DFT results

| Formula | Symmetry | Case | experiment | Method | Remark | Result |
|---|---|---|---|---|---|---|
| Pb3Zn2Se5 | R3m | - | - | r2SCAN+rVV10+SOC | - | V/N 27 Å³/atom |
| Gd3InO | P-4m2 | - | - | SevenNet-l3i5 (machine-learned potential) | - | ΘD (elastic) 232.3 K |
| W2Co3Al | Cmmm | -3.6% biaxial strain in the (001) plane | - | LDA | - | density of states N(E) averaged over approximately EF ± 0.2 eV 0.947 states/eV per atom |
| TaTiSi4 | Amm2 | - | - | LDA | - | calculated band gap 0.0 eV |
| InNbO4 | F-43m | - | - | HSE06 | - | D_calc 2.581 g/cc; average nearest-neighbor distance 1.857 angstrom; lattice parameter along the a axis 8.876 angstrom; ⟨dNN⟩ (In site, 4-fold coordination) 2.019 angstrom |
| MgZnCd2Te4 | Pm | - | - | WC | - | CBM effective mass 0.09 m_e |
| V3Cr2W7 | Immm | +3.6% biaxial strain in the (100) plane | - | rev-vdW-DF2 | - | calculated band gap 0.0 eV |
| MoCu4Al | Cmmm | - | - | MS-PBEl | - | E_f 0.0 eV per atom |
| MgCd2ZnS4 | Pm | - | - | OFR2 | - | V/N 23 Å³/atom |
| Sc2SiSe | R-3m | - | - | r2SCAN+D3(BJ)-ATM | - | density of states N(E) averaged over approximately EF ± 0.2 eV 0.194 states/eV per atom; Fermi velocity averaged over the Fermi surface 5.521 10⁵ m/s |
| MgSc2Ir | P4/mmm | - | - | PBEsol | - | c-axis resistivity–mean free path product 12.20 10⁻¹⁶ Ω m² |
| cubic BaMoO3 | - | +1% uniaxial strain along [001] | - | r2SCAN | - | calculated band gap 0.0 eV |
| Hf3Pd | P4/mmm | - | - | HSE06 | without LO-TO splitting | highest-frequency Γ mode without LO–TO splitting 149 cm-1 |
| Nb2W5 | R-3m | - | - | r2SCAN | - | phonon-limited basal-plane resistivity at room temperature 4.414 micro-ohm cm; c-axis electron-phonon resistivity at room temperature 5.281 micro-ohm cm; λ 0.190; electronic mean free path at room temperature 22.25 nm |
| Mg2Mn5STe6 | R3m | - | - | r2SCAN | not the ground state | harmonic average of the effective mass of holes over crystal directions 0.359 m_e; highest spin magnetic moment among all atomic sites 4.627 μ_B |
| ScPdAs | F-43m | - | - | PBEsol | - | CBM effective mass 0.58 m_e |
| GaAl5P5As | Cm | -2% biaxial strain in the (001) plane | - | r2SCAN+D3(BJ) | - | calculated direct band gap 1.863 eV |
| CsCl-type CoSi | - | -0.75% biaxial strain in the (001) plane | - | r2SCAN | - | highest spin magnetic moment among all atomic sites 0.956 μ_B; elastic strain energy 1.456 meV per atom; average in-plane normal stress (+ tensile, − compressive) -2.473 GPa |
| Tl2PbGeBr6 | R3 | - | - | r2SCAN | - | calculated band gap 2.5 eV |
| MoAlO4 | Cmmm | on the lattice of MoInO4 | - | LDA | - | net magnetization 0.2 Bohr magnetons per atom |
| K3Sc3Se2STe3 | Cm | +1.6% uniaxial strain along [100], other dimensions held | - | HISS | - | calculated direct band gap 2.738 eV |
| Li3PO4 | I-42m | - | Li3PO4 (phase not stated): formation enthalpy = -2095.8 kJ/mol (298.15 K) | HSE06 | - | E_f -2.5 eV per atom |
| PbTe | P6_3/mmc | +2.4% biaxial strain in the (11-20) plane | unstrained PbTe (Fm-3m): highest zone-centre phonon = 31.7 cm⁻¹ (a transverse optical mode, at 300 K) | PBEsol | without LO-TO splitting | highest-frequency Γ mode without LO–TO splitting 104 cm-1 |
| Pt3TeSSe4 | P3m1 | - | - | LDA | doubtful: it includes the strain energy of another functional's geometry | E_f -0.4 eV per atom |